Simulation summary

Compound, Space group, System, Method, Remark, Result, experiment
Y4SnBiS2, #10, -, HSE03, -, V/N 25.8 Å3/atom, -
AuAgF6, #149, -, AM05, -, computed minimum direct band gap 0.597 eV, -
Fe3Sn2, #166, -, SevenNet-l3i5 (machine-learned potential), -, V/N 16.3 Å3/atom, -
LuAlH6, #166, -, r2SCAN+D4, -, V/N 7.9 Å3/atom, -
rhombohedral elemental selenium, #148, at p = 3 GPa, LDA, -, computed minimum direct band gap 1.100 eV, Se (P3221) at ambient pressure: smallest direct gap 1.95 eV (at an unstated temperature)
PbBi2O6, #162, -, WC, without LO-TO splitting, highest phonon wavenumber at q = 0 (without LO–TO splitting) 514 cm⁻¹, -
Ag2HfSO6, Fm-3m, -, PBEsol, -, computed minimum direct band gap 2.433 eV, -
LiCoCl3, Cmc21, spins alternating (001) planes, LDA, doubtful: the gap is so narrow that the bands may be crossed or inverted, computed minimum direct band gap 0.134 eV, -
A15 V3Sn, Pm-3n, -, optB86b-vdW, -, DOS near EF (about ±0.2 eV) 1.644 states/eV per atom, -
YScAl4N6, #6, under uniaxial strain of -1.2% in the [001] direction, MACE-MPA-0 (machine-learned potential), -, V/N 10.5 Å3/atom, -
Ge2Se3, #62, -, rev-vdW-DF2, -, formation energy per atom -0.17 eV per atom, -
P2Ir2O7, #227, -, PBEsol, -, computed electronic band gap 0.00 eV, -
MnGe3SSe3, Cm, -, PET-OMat-S (machine-learned potential), not the ground state; without LO-TO splitting, highest phonon wavenumber at q = 0 (without LO–TO splitting) 242 cm⁻¹, -
RbMgCuTe2, I-4m2, "+3% uniaxial strain along [110], other dimensions held", PBEsol, doubtful, harmonic mean of the directional hole effective masses 0.554 m_0, -
CdSb2S4, #166, -, r2SCAN+D3(BJ), -, formation energy per atom -0.44 eV per atom, -
Hf5Al2N3, #166, -, N12, -, formation energy per atom -1.20 eV per atom, -
Ag2HgGeSe4, #31, -, mBJ, -, median ħω of optical transitions 4.547 eV, -
CdSnAsSb, #9, under uniaxial strain of -2% in the [001] direction, r2SCAN, -, computed electronic band gap 0.00 eV, -
Pd3Co3Ni, Fmm2, on the lattice of Fe3Co3Ni, PBEsol, -, DOS near EF (about ±0.2 eV) 1.139 states/eV per atom; spin polarisation of the electronic states near the Fermi level -56.52 %; largest on-site spin moment 1.835 μ_B, -
ZrTaNi4Te6, #6, -, rev-vdW-DF2, -, formation energy per atom -0.43 eV per atom, -
InGa2, #139, +3% (001) biaxial strain, HSE12s, -, computed electronic band gap 0.00 eV, -
Ni2AuIn, P4/mmm, -, HSE06, -, computed electronic band gap 0.00 eV, -
cubic CsHgCl3, -, -, r2SCAN, -, "volumetric mass density 4.823 g/cm3; mean nearest-neighbour distance 2.886 Å; lattice parameter along the a axis 5.330 Å; ⟨dNN⟩ (Hg site, 6-fold coordination) 2.665 Å", a = 5.44 Å (perovskite)
CaRh3Si2, P6/mmm, -, HSE06, -, lowest Γ-point phonon frequency excluding acoustic modes (imaginary reported as negative) 95.06 cm⁻¹, -
ordered Mg0.8Zn0.2S, #166, -, HSE06, -, optical absorption threshold at 10 per micron 4.779 eV; R(589 nm) 16.92 %; refractive index at 589 nm 2.397; k at 589 nm 0.000; refractive index at 193 nm 3.473; k at 193 nm 1.270, -
SnSi2, #53, under uniaxial strain of +2% in the [010] direction, HSE06, -, computed electronic band gap 0.00 eV, -
IrAu7, Fm-3m, -, mBEEF, -, V/N 16.4 Å3/atom, -
Ti2Mo2CN, #44, "-4.5% (100) biaxial strain, out-of-plane dimension fixed", PET-MAD-S 1.6 (machine-learned potential), -, energy difference ΔE with respect to the unstrained lattice 81.98 meV per atom; mean in-plane normal stress in the tension-positive convention -26.04 GPa, -
IrCo8, #139, at p = 4 GPa, PBEsol, -, lattice parameter along the a axis 7.415 Å; c-axis length 3.493 Å; volumetric mass density 11.47 g/cm3; mean nearest-neighbour distance 2.414 Å; shortest Co–neighbor distance in the first coordination shell 2.400 Å; maximum first-shell Co–neighbour separation r_max 2.538 Å, -
Rb2CaSnTe4, #121, -, r2SCAN, -, polycrystalline shear modulus in the Voigt-Reuss-Hill approximation 7.68 GPa; VRH-averaged elastic modulus E 19.89 GPa; elastic tensor component C11 28.43 GPa; elastic tensor component C12 6.45 GPa; elastic tensor component C13 8.72 GPa, -
Ba2Ni2Al, Immm, -, PBEsol, -, V/N 24.8 Å3/atom, -
Pd5AuIn4, #123, +2% (100) biaxial strain, MACE-MPA-0 (machine-learned potential), -, energy difference ΔE with respect to the unstrained lattice 1.116 meV per atom; mean in-plane normal stress in the tension-positive convention 0.554 GPa, -